DFT results

Bi2 F8 Zn1 in C2/m, #12
functional: SevenNet-l3i5 (machine-learned potential)
cell volume per atom: 14.9 Å³ per atom

ordered TaTe₁.₅Se₀.₅ in P-3m1, #164
functional: HSE06+D3(BJ)
cell volume per atom: 23.5 Å³ per atom

In3GaAsPSb2 in Cm
functional: PBEsol
cell volume per atom: 29.0 Å³ per atom

LaPtSi in I41md, -1% biaxial strain in the (001) plane
functional: vdW-DF-cx
cell volume per atom: 21.7 Å³ per atom

Au2 In1 in Fd-3m, #227
functional: r²SCAN
cell volume per atom: 20.4 Å³ per atom

BaPtInSn2 in Imm2, -1.6% biaxial strain in the (001) plane
functional: rev-vdW-DF2
cell volume per atom: 27.8 Å³ per atom

Be4 Cd1 S4 Se1 in R3m, #160
functional: PET-MAD-S 1.6 (machine-learned potential)
cell volume per atom: 16.8 Å³ per atom

ordered Mg₀.₅Zn₀.₅Ag in P4/mmm, #123
functional: PBEsol
cell volume per atom: 16.3 Å³ per atom
experiment: Mg0.5Zn0.5Ag (Fm-3m): volume 16.78 Å³/atom (diffraction)

ordered Si₀.₅Ge₀.₅ in C2/m, #12
functional: PBEsol
cell volume per atom: 21.3 Å³ per atom

Ge2 Ir2 Sr1 in I4/mmm, #139
functional: LAK
cell volume per atom: 19.7 Å³ per atom

Nb in Fddd
functional: GFN1-xTB (tight binding)
cell volume per atom: 19.7 Å³ per atom
experiment: Nb (Im-3m): volume 17.98 Å³/atom (diffraction)

LiS in P-1
functional: TM
cell volume per atom: 17.3 Å³ per atom

Al4 As2 P1 Sb1 in I-4, #82
functional: GFN1-xTB (tight binding)
cell volume per atom: 22.3 Å³ per atom

Ag1 Al4 in P-6m2, #187
functional: PBEsol
cell volume per atom: 16.3 Å³ per atom

C1 Hf4 O1 in P2/m, #10
functional: r²SCAN
cell volume per atom: 15.8 Å³ per atom

Cs1 F1 H2 Sr1 in P4/mmm, #123
functional: LDA
cell volume per atom: 20.6 Å³ per atom

Ba2Ca2As2O in I4/mmm
functional: HSE06
cell volume per atom: 27.0 Å³ per atom

NbAsP in P-1
functional: LC-ωPBE
cell volume per atom: 16.3 Å³ per atom

Ge1 La1 Mo1 O8 Y1 in I-4, #82
functional: r2SCAN+D3(BJ)
cell volume per atom: 12.7 Å³ per atom

Ga1 In3 S2 Se2 in R3m, #160, +3% strain applied along the [11-20] axis
functional: optB88-vdW
cell volume per atom: 28.0 Å³ per atom

Nb1 W1 in P2₁/m, #11
functional: SevenNet-l3i5 (machine-learned potential)
cell volume per atom: 17.1 Å³ per atom

Cl4 Te1 W1 in P-1, #2
functional: PET-OMAD-S+D3(BJ) (machine-learned potential)
cell volume per atom: 24.3 Å³ per atom

Ag5 Cu1 Pt2 in I4/mmm, #139
functional: PET-OMAD-S (machine-learned potential)
cell volume per atom: 15.5 Å³ per atom

Cu1 Ni1 Sn4 in P4/mmm, #123
functional: TM
cell volume per atom: 20.5 Å³ per atom